First-principles data

1. Ga3As2Bi [I-4m2]: PBE lattice constant a 4.232 Å, lattice constant c 17.94 Å, density 5.872 g/cm³, mean distance to the nearest neighbour 2.563 Å, shortest distance between two atoms 2.532 Å
2. PdCoO2 delafossite, P_O, 1 of 14 replaced: PBE lattice constant a 2.888 Å, lattice constant c 18.16 Å, mean distance from the doped site to its 4 nearest neighbours 2.088 Å, change in volume per atom 3.678 %
3. InGaSeTe [P-6m2]: PBE+D3(BJ) lattice constant a 4.063 Å, lattice constant c 16.42 Å
4. PdTe2 (palladium ditelluride) [Pa-3], Cu_Pd, 1 of 8 replaced: PBEsol lattice constant a 6.560 Å, mean distance from the doped site to its 6 nearest neighbours 2.695 Å, change in volume per atom -0.235 %
5. CaSbAsO6 [P312]: PBEsol lattice constant a 5.076 Å, lattice constant c 5.050 Å
6. In2GaAs3 [P3m1], Si_As (site 2 of 6), 1 of 18 replaced: PBEsol lattice constant a 4.178 Å, lattice constant c 20.87 Å, mean distance from the doped site to its 4 nearest neighbours 2.538 Å, change in volume per atom -0.377 %
7. Hf5C2N3 [C2/m], O_C, 1 of 6 replaced: r²SCAN lattice constant a 5.603 Å, lattice constant b 3.236 Å, lattice constant c 13.28 Å, mean distance from the doped site to its 6 nearest neighbours 2.367 Å, change in volume per atom -0.422 %
8. Rb2PtS2 [Immm], Au substituting for Pt, 25% Au: PBE lattice constant a 3.735 Å, lattice constant b 7.413 Å, lattice constant c 10.01 Å, mean distance from the doped site to its 4 nearest neighbours 2.540 Å, change in volume per atom 1.752 %
9. r-boron nitride: rev-vdW-DF2 lattice constant a 2.512 Å, lattice constant c 9.772 Å, density 2.315 g/cm³, mean distance to the nearest neighbour 1.450 Å, mean spacing of the layers 3.257 Å; vs experiment: a = 2.504, c = 10 Å (r-BN, 298 K, X-ray structural analysis), density = 2.29 g/cm³ (r-BN)
10. tetragonal tungsten silicide, Sn_Si, 10% Sn doping, +2% biaxial strain in the (001) plane: PBEsol lattice constant a 3.266 Å, lattice constant c 7.933 Å, mean distance from the doped site to its 10 nearest neighbours 2.728 Å, change in volume per atom 2.092 %
11. NbWSi4 [C2/m], Hf_Nb, -3% equibiaxial strain parallel to (001), a {101} plane of the underlying tetragonal lattice, Hf doping level 25%: PBEsol lattice constant a 8.355 Å, lattice constant b 3.131 Å, lattice constant c 6.644 Å, mean distance from the doped site to its 10 nearest neighbours 2.670 Å, change in volume per atom 0.906 %
12. Ni2B (dinickel boride) [I4/mcm]: PBE lattice constant a 4.975 Å, lattice constant c 4.264 Å, density 8.069 g/cm³, mean distance to the nearest neighbour 2.133 Å, shortest distance between two atoms 2.132 Å; vs experiment: a = 4.99 Å, density = 7.9 g/cm³ (298 K)
13. Ni3RuPt2 [C2/m]: PBEsol lattice constant a 4.596 Å, lattice constant b 7.959 Å, lattice constant c 4.422 Å, β of the conventional cell 110.3 °
14. InBP2 [R3m], S_P (4-fold site), 1 of 14 replaced: r²SCAN lattice constant a 3.628 Å, lattice constant c 19.01 Å, mean distance from the doped site to its nearest neighbour 1.919 Å, change in volume per atom -1.113 %
15. Ti9Se2 [Pbam]: PBEsol lattice constant a 6.718 Å, lattice constant b 15.33 Å, lattice constant c 3.422 Å, density 5.550 g/cm³, mean distance to the nearest neighbour 2.620 Å, shortest distance between two atoms 2.583 Å; vs experiment: a = 6.917, b = 15.505 Å (on the paper's own axes)
16. W2Mo2S7Se [Cm], P_S (site 4 of 7), 1 of 14 replaced: PBE+D3(BJ) lattice constant a 24.66 Å, lattice constant b 3.179 Å, lattice constant c 5.503 Å, mean distance from the doped site to its 3 nearest neighbours 2.413 Å, change in volume per atom -0.774 %
17. ScNbO4 [I-4m2]: r²SCAN lattice constant a 3.937 Å, lattice constant c 10.22 Å, density 4.230 g/cm³, mean distance to the nearest neighbour 1.992 Å, mean distance from Sc to its 6 nearest neighbours 2.113 Å
18. TiVP4O14 [P1]: PBE lattice constant a 4.890 Å, lattice constant b 6.956 Å, lattice constant c 8.130 Å
19. TaMoSe4 [P-3m1], I_Se (site 2 of 4), 1 of 24 replaced: r²SCAN+D3(BJ) lattice constant a 3.385 Å, lattice constant c 26.04 Å, mean distance from the doped site to its 3 nearest neighbours 2.812 Å, change in volume per atom 1.048 %
20. Nb2CN [P4/mmm]: r²SCAN lattice constant a 3.140 Å, lattice constant c 4.457 Å, density 8.006 g/cm³, mean distance to the nearest neighbour 2.220 Å, mean distance from C to its 6 nearest neighbours 2.223 Å
21. Na2AgAl3O6 [C2/m]: PBEsol lattice constant a 11.11 Å, lattice constant b 8.639 Å, lattice constant c 4.997 Å
22. ZrTaC2 [R-3m], W_Ta, 25% W doping: PBEsol lattice constant a 3.196 Å, lattice constant c 15.76 Å, mean distance from the doped site to its 6 nearest neighbours 2.209 Å, change in volume per atom -1.057 %
23. WMoS3Te [P3m1], Sb_W, 1 of 4 replaced: r²SCAN+D3(BJ) lattice constant a 3.344 Å, lattice constant c 12.59 Å, mean distance from the doped site to its 6 nearest neighbours 2.568 Å, change in volume per atom 4.033 %
24. CuAu-ordered InGaP2 [P-4m2]: PBEsol lattice constant a 3.989 Å, lattice constant c 5.688 Å